Simulation summary

At the MACE-MPA-0 (machine-learned potential) level, trigonal ZnCdTe2 [No. 156] (-1% [11-20] uniaxial strain) (remark: without LO-TO splitting) shows a highest optical phonon frequency at Γ of 156 cm⁻¹.

According to PBE, cubic magnesium monoxide [No. 225] (+3% (111) biaxial strain) (remark: without LO-TO splitting) has a highest optical phonon frequency at Γ of 320 cm⁻¹. Experimentally, unstrained MgO (rocksalt, Fm-3m) has a highest zone-centre phonon of 401 cm⁻¹ (powder, IR absorption).

According to PBE+D4, Al3As2Sb [I-4m2] (on the lattice of Ga3As2Sb) has an elastic stiffness coefficient c33 of 96.89 GPa, an elastic stiffness coefficient c44 of 46.66 GPa, a Poisson's ratio νH in the Hill approximation of 0.264, a longitudinal sound velocity vl (polycrystalline) of 5.387 km/s, a polycrystalline shear wave velocity of 3.052 km/s and a Debye temperature (elastic) of 346.3 K.

At the r2SCAN level, rhombohedral zirconium titanate [No. 166] shows a theoretical minimum direct energy gap of 2.235 eV. In experiments on ZrTiO4 (alloy, Pbcn), the band gap is 3.65 eV (diffuse reflectance at room temperature).

According to PET-OMAD-S (machine-learned potential), hexagonal lutetium monosulfide [No. 186] has a ΔEf of -1.5 eV per atom. In experiments on LuS (Fm-3m), the formation enthalpy is -416.6 kJ/mol (powder, 298 K, Knudsen effusion mass spectrometry with Gibbs-Duhem integration).

According to MACE-MPA-0 (machine-learned potential), monoclinic HfGe2Si3N8 [No. 5] (-3% biaxial strain parallel to (001), zero out-of-plane strain) has an E_strain of 26.56 meV per atom and a mean biaxial stress (tension positive) of -13.66 GPa.

According to MACE-MPA-0 (machine-learned potential), rhombohedral cobaltic fluoride [No. 167] ([11-20], [0001] shear strain component = +3.6%) has an E_strain of 2.370 meV per atom and a shearing stress (τ) of 1.556 GPa.

According to PW91, C15 Ni2La has a near-Fermi-level density of states (DOS, window half-width ≈ 0.2 eV) of 0.574 states/eV per atom.

At the MS2 level, wurtzite AlN [P63mc] shows a theoretical minimum direct energy gap of 4.560 eV. Experiment gives it a band gap of 6.2 eV (wurtzite, 298 K).

At the PBEsol level, hexagonal Ag2Pb2CTe [No. 187] shows a theoretical VBM–CBM gap of 0.0 eV.

At the MS2 level, trigonal MoWSe2Te2 [No. 156] (+2% (0001) biaxial strain) shows a theoretical minimum direct energy gap of 0.946 eV.

According to MACE-MPA-0 (machine-learned potential), orthorhombic Si3GeSn2 [No. 44] has a cell volume per atom of 25 Å3/atom.

At the PBEsol level, trigonal AlGaInSb3 [No. 156] shows a cell length a of 4.426 Å, a lattice constant c of 10.87 Å, a volumetric mass density of 5.194 g/cm3, a mean NN distance of 2.681 Å, a shortest Sb nearest-neighbour distance of 2.657 Å and a maximum first-shell Sb–neighbour separation r_max of 2.810 Å.

According to PBE, zinc-blende cadmium(II) telluride [No. 216] (+3% (111) biaxial strain) has a theoretical minimum direct energy gap of 0.408 eV. In experiments on unstrained CdTe (F-43m), the band gap is 1.49 eV (300 K).

At the r2SCAN level, orthorhombic Hf2SrBaO6 [No. 38] (remark: doubtful) shows a ΔEf of -3.7 eV per atom.

According to LDA, orthorhombic Al2CuIr [No. 65] has a cell volume per atom of 15 Å3/atom.

According to PBEsol, triclinic In2AuSb2 [No. 2] (-0.75% (001) biaxial strain) has a cell length a of 6.452 Å, a lattice constant b of 6.506 Å, a lattice constant c of 6.636 Å, a volumetric mass density of 9.143 g/cm3, a mean NN distance of 2.852 Å and a shortest In nearest-neighbour distance of 2.847 Å.

At the HSEsol level, Al4AsN3 [P-43m] (remark: doubtful: the step to a band edge, which was taken from another method's bands, may not hold here) shows a theoretical VBM–CBM gap of 0.0 eV.

At the PBE level, hexagonal SnAl3IrMn3 [No. 187] (-1.6% (0001) biaxial strain) shows a strain perpendicular to the (0001) plane of 1.011 %.

At the r2SCAN level, Sr2WMoO6 [Fm-3m] (remark: doubtful: differences from other cells or methods may come from unequal k-meshes, smearings or other settings) shows a largest on-site spin moment of 1.246 Bohr magnetons.

According to PBE+D3(BJ), trigonal tellurium (+1.5% biaxial strain parallel to (0001), zero out-of-plane strain) (remark: doubtful: the gap is so narrow that the bands may be crossed or inverted) has a theoretical VBM–CBM gap of 0.0 eV. In the lab, unstrained Te (P3221) shows a band gap of 0.33 eV.

According to PBEsol, tetragonal CoMnTi2 [No. 123] has a cell length a of 2.934 Å, a lattice constant c of 5.841 Å, a volumetric mass density of 6.925 g/cm3 and a mean NN distance of 2.527 Å.

At the PBE level, a nanosheet of VTiO4 (ΔL/L0 = +1.5% along the in-plane direction orthogonal to a shortest lattice vector, other dimensions clamped) shows an E_vac − EF of 6.3 eV.

At the PBE level, ScMg3 [Pm-3m] shows an incompressibility of 43 GPa.